First-principles data

Within HSE06+D3(BJ), ZrOHI (#166) (under 8 GPa pressure) is found to have a volume of 13.7 Å³ per atom.

Within r2SCAN, CaCdSi (P4/nmm) is found to have a volume of 23.2 Å³ per atom.

Experimentally, unstrained LiZnPO4 (Cc) has a volume of 12.02 Å³/atom (diffraction). Within MACE-MPA-0 (machine-learned potential), LiZnPO4 (I-4) (+0.5% uniaxial strain along [100]) is found to have a volume of 12.5 Å³ per atom.

Within MACE-MPA-0 (machine-learned potential), Mg2Hg3SeTe4 (#160) is found to have a volume of 34.9 Å³ per atom.

In experiments on unstrained WS2 (P63/mmc), the volume is 17.68 Å³/atom (diffraction). tungstenite (WS2) (#194) (+1.5% [11-20] uniaxial strain) was studied in GFN1-xTB (tight binding), where its volume equals 17.2 Å³ per atom.

TaRu5Al4 (#123) was studied in r2SCAN, where its volume equals 13.8 Å³ per atom.

SrPdSb (#187) was studied in HSE06, where its volume equals 27.5 Å³ per atom.

Hf2Si (#140) was studied in r2SCAN+SOC, where its volume equals 18.5 Å³ per atom.

Sb3Se2 (#166) (under biaxial strain of -2.4% in the (0001) plane) was studied in r2SCAN+SOC, where its volume equals 28.1 Å³ per atom.

Tl3BiSe3 (#160) was studied in r2SCAN, where its volume equals 32.1 Å³ per atom.

Within MACE-MPA-0 (machine-learned potential), MnCoNi4 (#47) is found to have a volume of 11.3 Å³ per atom.

Within r2SCAN+D3(BJ), Au4S4I3Br (#1) is found to have a volume of 27.5 Å³ per atom.

Within HSE06, LaNiAs (#194) is found to have a volume of 20.3 Å³ per atom.

W2MoGeC4 (#156) (under biaxial strain of -0.5% in the (11-20) plane) was studied in HSE03, where its volume equals 12.4 Å³ per atom.

Within PBEsol, α-PbBiVO5 is found to have a volume of 15.7 Å³ per atom.

Within MACE-MPA-0 (machine-learned potential), W5Mo4 (I4/mmm) (at 10 GPa) is found to have a volume of 15.5 Å³ per atom.